Simulation summary

formula, symmetry, system, functional, remark, result, experimental value
monoclinic ordered HgS0.5Te0.5, Cm, -, DFT (r2SCAN), -, cell volume per atom 30.6 Å^3/atom, -
tetragonal Mg4CGe, P4/mmm, -, SevenNet-l3i5 (machine-learned potential), doubtful: the cell is unstable against strain in DFT, stiffness matrix element C11 100.3 GPa; stiffness matrix element C12 47.86 GPa; stiffness matrix element C13 35.63 GPa; stiffness matrix element C33 156.8 GPa; stiffness matrix element C44 -1.65 GPa, -
hexagonal Ta2ZrN3, P-62m, -, DFT (r2SCAN), -, formation energy -1.43 eV/atom, -
orthorhombic CuInO2, Pna21, -, DFT-PBE, -, cell volume per atom 17.9 Å^3/atom, CuInO2 (R-3m): volume 13.60 Å³/atom (diffraction)
orthorhombic Co2BiAsO6, Cmcm, -, DFT (r2SCAN), -, magnetic moment per atom 0.00 μB/atom, -
tetragonal ordered Zr0.75Ti0.25N, P4/mmm, +1.5% biaxial strain in the (001) plane, DFT-PBE, without LO-TO splitting, highest phonon wavenumber at q = 0 (without LO–TO splitting) 611 1/cm, -
monoclinic Pt7PdGeSi7, Pm, +0.75% uniaxial strain along [001], DFT (r2SCAN), -, cell volume per atom 15.3 Å^3/atom, -
trigonal GeSi5, P3m1, -, DFT-PBE, -, electron effective mass m* 0.28 mₑ, -
hexagonal CaAuAs, P63/mmc, -, DFT-PBE, -, cell volume per atom 23.2 Å^3/atom, -
cubic LiCaAgAl, F-43m, at 7.5 GPa, DFT-PBEsol, without LO-TO splitting, highest phonon wavenumber at q = 0 (without LO–TO splitting) 354 1/cm, -
2H-GaP, -, +1% uniaxial strain along [1-100], HSE06@PBE, -, "theoretical direct gap Eg,dir 2.045 eV", "GaP (wurtzite, P63mc): band gap 2.13 eV (nanostructure, 4 K)"
tetragonal La2Ag4LiMg, P4/mmm, -, DFT-PBE, -, formation energy -0.24 eV/atom, -
tetragonal WGe2, I4/mmm, +4.5% shear strain between [100] and [001], DFT-PBEsol, -, theoretical energy gap 0.00 eV, -
GeBi2STe3, -, two-dimensional crystal, DFT (r2SCAN), doubtful, E_vac − E_CBM 4.84 eV, -
RuNi3Ge2Si2, Pm, -, DFT (r2SCAN), -, cell volume per atom 13.0 Å^3/atom, -
cubic BaSrTi2O6, Fm-3m, +1.5% uniaxial strain along [111], DFT-PBEsol, doubtful, hole effective mass (harmonic mean over directions) 1.168 mₑ, -
rhombohedral ordered W0.5Mo0.5, R3, -0.5% uniaxial strain along [1-100], DFT-PBE, -, cell volume per atom 16.2 Å^3/atom, -
monoclinic YLaSi2O7, C2, -, DFT (LDA), -, "theoretical direct gap Eg,dir 4.646 eV", -
monoclinic Sc2TiSiO7, Cm, "+1% uniaxial strain along [100], other dimensions held", MACE-MPA-0 (machine-learned potential), -, "strain energy Es 1.046 meV per atom; uniaxial stress (+ tensile, − compressive) 2.598 GPa", -
hexagonal Cu5Al3, P-6m2, -, SevenNet-l3i5 (machine-learned potential), -, formation energy -0.14 eV/atom, -
cubic HfZr2Zn, Fm-3m, -, DFT-PBE, without LO-TO splitting, highest phonon wavenumber at q = 0 (without LO–TO splitting) 161 1/cm, -
NiAs-type MnSe, -, +1% biaxial strain in the (0001) plane, DFT-PBE, -, cell volume per atom 19.3 Å^3/atom, unstrained MnSe (P63mc): volume 24.70 Å³/atom (diffraction)
orthorhombic MnAg2Sn2, Imma, -, DFT-PBE, -, formation energy 0.15 eV/atom, -
tetragonal ordered CdSe0.5Te0.5, P-4m2, -, DFT-PBE, -, calculated density 5.420 g cm⁻³; mean nearest-neighbor separation 2.749 Å; length of lattice vector a 4.543 Å; unit cell dimension c 6.404 Å; shortest interatomic distance involving Cd 2.717 Å, -